At the WC level, rutile-type silica shows a calculated band gap of 5.1 eV. When it is measured, the optical gap is 8.75 eV (single crystal, 290 K, optical absorption threshold). According to DFT-LDA, Ti4CN3 (C2/m) (under uniaxial strain of -0.8% in the [100] direction) has a volume of 9 Å³/atom. According to PBE+D3(BJ), InGaO3 (I4/mcm) (pressure: 7.5 GPa) has a calculated smallest direct gap of 0.646 eV. Experiment gives InGaO3 (β-Ga2O3 type, C2/m) at ambient pressure a band gap of 3.3 eV (approximate). According to PET-OMAD-S (machine-learned potential), wurtzite indium arsenide has a shear modulus (Hill average) of 24.31 GPa, a Young's modulus (Hill average) of 63.16 GPa, an elastic constant C11 of 86.51 GPa, an elastic constant C12 of 39.99 GPa, an elastic constant C13 of 29.89 GPa and an elastic constant C33 of 98.68 GPa. As measured, InAs (F-43m) has a shear modulus of 28 GPa and a Young's modulus of 74 GPa. According to GW (G₀W₀@PBE), GaAl2PAs2 (P3m1) (under biaxial strain of +2% in the (0001) plane, other dimensions fixed) has a calculated band gap of 1.8 eV. At the LAK level, double perovskite MgBa2TeO6 (remark: doubtful) shows a hole mass (harmonic mean over directions) of 1.333 m_e. At the PET-OMAD-S (machine-learned potential) level, GaAl2BN4 (P3m1) (remark: without LO-TO splitting) shows a highest zone-center phonon of 1099 cm-1. At the GFN1-xTB (tight binding) level, a 2D sheet of NbWS2Se2 shows a density of states within about 0.2 eV of the Fermi level of 0.743 states/eV per atom. At the DFT (PBE) level, SnSi5C4Ge2 (P3m1) (ε_biax = -1.5% in the (10-10) plane) shows a volume of 14 Å³/atom. According to DFT (PBE), B1 lithium bromide (pressure: 0.5 GPa) has a volume of 21 Å³/atom. In the lab, LiBr (Fm-3m) at ambient pressure shows a volume of 20.81 Å³/atom (diffraction). According to r2SCAN meta-GGA, La2TiRuO6 (P4/mmm) (pressure: 2 GPa) has a lattice constant a of 3.964 Å, a lattice constant c of 7.759 Å, a density of 7.121 g/cm³, a mean distance to the nearest neighbour of 2.095 Å, a shortest distance from Ti to its first shell of neighbours of 1.883 Å and a longest distance from Ti to its first shell of neighbours of 1.982 Å. According to RPBE, Zn2VGe2 (Imm2) (remark: doubtful) has a volume of 19 Å³/atom. According to r²SCAN+rVV10, ordered InSe0.5S0.5 (P-6m2) has a formation energy of -0.7 eV/atom. According to r²SCAN+rVV10, GeSn2 (I-4m2) has a calculated band gap of 0.0 eV. According to DFT (PBEsol), CrNbSe2O10 (P4) has a formation energy of -1.3 eV/atom. According to r2SCAN meta-GGA, TaNbTiN3 (Amm2) has a density of 9.585 g/cm³, a mean distance to the nearest neighbour of 2.195 Å, a lattice constant a of 2.823 Å, a lattice constant b of 2.931 Å, a lattice constant c of 15.23 Å and a mean distance from the Ti site to its 6 nearest neighbours of 2.193 Å.